First-principles data

Calculations on B1 InN with r²SCAN yield an average volume per atom of 12.7 Å^3/atom. In experiments on InN (P63mc), the volume is 15.39 Å³/atom (diffraction).
With PET-OMat-S (machine-learned potential), we obtain for Al$_{4}$As$_{3}$P (P6$_{3}$mc, hexagonal) an average volume per atom of 22.8 Å^3/atom.
With GGA-PBE, we obtain for CoAg (R$\bar{3}$m, rhombohedral) an average volume per atom of 14.6 Å^3/atom.
Calculations on Ge$_{2}$Sn$_{5}$Si (R3m, rhombohedral) with GFN1-xTB (tight binding) yield an average volume per atom of 29.5 Å^3/atom.
With MACE-MPA-0 (machine-learned potential), we obtain for Ru2Pt2NiAl5 (P4mm) an average volume per atom of 13.7 Å^3/atom.
With GGA-PBE, we obtain for HfV$_{3}$ (Cmmm, orthorhombic) an average volume per atom of 15.7 Å^3/atom.
With r²SCAN, we obtain for YRe$_{2}$GeC (Cmcm, orthorhombic) an average volume per atom of 16.1 Å^3/atom.
With GGA-PBEsol, we obtain for Si$_{5}$GeC$_{2}$Sn$_{2}$ (Imm2, orthorhombic) an average volume per atom of 18.2 Å^3/atom.
Calculations on Ga$_{2}$Sc$_{3}$InN$_{6}$ (Cm, monoclinic) with GGA-PBEsol yield an average volume per atom of 10.9 Å^3/atom.
With DFT-LDA, we obtain for TaNbO$_{5}$ (C2/m, monoclinic) an average volume per atom of 13.5 Å^3/atom.
Calculations on In$_{4}$AsN$_{3}$ (Pm$\bar{3}$m, cubic) with PET-OMAD-S (machine-learned potential) yield an average volume per atom of 15.4 Å^3/atom.
Calculations on A-La$_{2}$O$_{3}$ with MACE-MPA-0 (machine-learned potential) yield an average volume per atom of 16.5 Å^3/atom. In experiments on La2O3 (Ia-3), the volume is 18.62 Å³/atom (diffraction).